{"formula": "Li9Cu4Cl7", "sg": "No. 123", "xc": "optB86b-vdW", "volumetric mass density [g/cm^3]": 2.93, "electronic DOS g(EF) [per eV per atom]": 0.121}
{"formula": "Ba2Rh3Ir", "sg": "R-3m", "xc": "r²SCAN", "heat of formation [eV/atom]": -0.15}
{"formula": "CsCd4As2I3", "sg": "No. 131", "xc": "r²SCAN+rVV10", "electron band mass [m_0]": 0.16}
{"formula": "ZrTa2NbB4", "sg": "No. 25", "xc": "r²SCAN", "magnetic moment per atom [μB/atom]": 0.00}
{"formula": "titanium(III) oxychloride (TiOCl)", "sg": "No. 59", "xc": "r²SCAN", "largest atom-resolved magnetic moment [μB]": 0.65, "magnetic polarization J [T]": 0.00, "energy gain of the FM state over the most stable alternative spin configuration [meV per magnetic atom]": -21}
{"formula": "CaRh2P2", "sg": "No. 139", "xc": "r²SCAN, from the Fermi surface", "⟨ħω_p⟩ [eV]": 2.98}
{"formula": "Na2PdTe2", "sg": "No. 36", "xc": "r²SCAN", "magnetic moment per atom [μB/atom]": 0.00}
{"formula": "claudetite II (As2O3)", "sg": "P21/c", "xc": "HSE06+D3", "remark": "without LO-TO splitting", "highest phonon wavenumber at q = 0 (without LO–TO splitting) [1/cm]": 862, "experimental value": "highest zone-centre phonon = 814 cm⁻¹ (Raman)"}
{"formula": "BiInSe2S", "sg": "No. 160", "xc": "HSE06+D3", "magnetic moment per atom [μB/atom]": 0.00}
{"formula": "demicheleite-(Br) (bismuth sulfobromide)", "xc": "rev-vdW-DF2", "heat of formation [eV/atom]": -0.59, "experimental value": "formation enthalpy = -168 kJ/mol (give or take 0.02, at 298 K, from decomposition pressures)"}
{"formula": "LiHg2GaSe4", "sg": "No. 82", "xc": "r²SCAN+rVV10", "volumetric mass density [g/cm^3]": 6.43, "E_hull (compound itself excluded from the hull) [meV per atom]": 15, "cohesive energy [eV/atom]": 2.75}
{"formula": "ZrSeS", "sg": "No. 156", "xc": "r²SCAN", "heat of formation [eV/atom]": -1.69}